* Ru2CoAl3 (No. 65): SevenNet-0 (machine-learned potential) shear modulus (VRH average) 62.59 GPa, E_VRH 167.3 GPa
* CaCO (No. 107): MACE-MPA-0 (machine-learned potential) shear modulus (VRH average) 31.91 GPa, E_VRH 85.92 GPa, C11 113.3 GPa, C12 71.41 GPa, C13 55.70 GPa, C33 295.9 GPa
* Zn3Hg3S4Se2 (No. 1): Stillinger-Weber (force field) shear modulus (VRH average) 28.66 GPa, E_VRH 76.20 GPa, maximum zone-centre phonon frequency ω_max of the modelled cell 428.3 cm^-1, mixing energy relative to Hg3S2Se and Zn3S2Se in the Cm structure 15.71 meV per atom
* FeCoNi (No. 44): MACE-MPA-0 (machine-learned potential) shear modulus (VRH average) 72.20 GPa, E_VRH 190.0 GPa; vs measured: FeCoNi (alloy, Fm-3m): shear modulus 65 GPa (isotropic average from single-crystal sound velocities), Young's modulus 174 GPa (isotropic average from single-crystal sound velocities)
* CaSn3Se2S2 (No. 123): vdW-DF-C09 shear modulus (VRH average) 32.01 GPa, E_VRH 81.26 GPa
* LiAlO2 (No. 123): MACE-MPA-0 (machine-learned potential) shear modulus (VRH average) 156.9 GPa, E_VRH 368.4 GPa, C11 372.8 GPa, C12 27.98 GPa, C13 95.58 GPa, C33 571.3 GPa
* Ge7C (No. 215): PET-OMat-S (machine-learned potential) shear modulus (VRH average) 43.38 GPa, E_VRH 107.9 GPa, maximum zone-centre phonon frequency ω_max of the modelled cell 494.7 cm^-1, ΔH_mix from the Fd-3m end members C and Ge 292.9 meV per atom, ν_VRH 0.244, hardness (Vickers, empirical estimate) 6.550 GPa
* In2GaSb3 (No. 119): GGA-PBE shear modulus (VRH average) 20.90 GPa, E_VRH 53.16 GPa, C11 69.62 GPa, C12 17.54 GPa, C13 29.15 GPa, C33 58.41 GPa
* Li4NI (No. 166): GGA-PBE shear modulus (VRH average) 20.52 GPa, E_VRH 51.26 GPa, C11 63.52 GPa, C12 29.39 GPa
* TiGaSb (No. 43): PET-OMat-S (machine-learned potential) shear modulus (VRH average) 56.39 GPa, E_VRH 140.1 GPa
* Ti2SnSi3O12 (P1): SevenNet-0+D3(BJ) (machine-learned potential) shear modulus (VRH average) 16.55 GPa, E_VRH 38.32 GPa, maximum zone-centre phonon frequency ω_max of the modelled cell 1068 cm^-1, mixing energy relative to TiSiO4 and SnSiO4 in the P2 structure -3.562 meV per atom, ν_VRH 0.158, longitudinal wave velocity of the polycrystalline aggregate 3.721 km/s
* Al5N2P2As (R3m): SevenNet-0 (machine-learned potential) shear modulus (VRH average) 33.27 GPa, E_VRH 89.22 GPa, C11 114.9 GPa, C12 62.40 GPa, C13 75.87 GPa, C33 235.9 GPa